ScTeS [Cmcm, #63] was studied in HSE, where its calculated band gap with spin-orbit coupling equals 0.00 eV.
Within r²SCAN, UCoGe [Pnma, #62] is found to have a calculated band gap with spin-orbit coupling of 0.00 eV. When it is measured, the band gap is 0 eV (a metal, no gap).